Calculated properties

CdHgCl₂Br₂ (space group No. 6); PBE+D3(BJ); volume: 27.7 Å³/atom
Zr3HfO8 (space group R-3m); SevenNet-0 (machine-learned potential) (remark: without LO-TO splitting); highest zone-center phonon: 600 cm-1
ScGaB₂N₄ (space group No. 111); DFT-PBEsol; calculated smallest direct gap: 2.488 eV
HfVSe₄ (space group No. 7), (001) biaxial strain, ε = -0.75%; SevenNet-l3i5 (machine-learned potential); volume: 22.1 Å³/atom
LiAgV2O6 (space group C2/c); PBE+U; formation energy: -2.10 eV/atom
TiAlO₃ (space group No. 161); DFT-PBEsol; volume: 9.5 Å³/atom
HgInO₂ (space group No. 166); DFT-PBEsol; density of states within about 0.2 eV of the Fermi level: 0.392 states/eV per atom; mean Fermi velocity: 3.493 10⁵ m/s
AlSc2Ga3N6 (space group P3m1), -2% uniaxial strain along [0001]; DFT-PBEsol; mean transverse strain: 0.360 %
RuCoSi₂ (space group No. 123); DFT-PBE; elastic Debye temperature: 467.2 K
GaAlAs₂ (space group No. 156); DFT-PBE; density: 4.327 g/cm³; mean distance to the nearest neighbour: 2.483 Å; lattice constant a: 4.050 Å; lattice constant c: 26.65 Å; mean distance from the As site to its 4 nearest neighbours: 2.486 Å
olivine-type LiCdPO₄; PET-OMAD-S (machine-learned potential); volume: 11.6 Å³/atom [expt.: LiCdPO4 (Pna21): volume 11.54 Å³/atom (diffraction)]
wurtzite AlSb (space group P63mc), -0.5% biaxial strain in the (0001) plane; DFT-PBE; strain normal to the (0001) plane: 0.223 %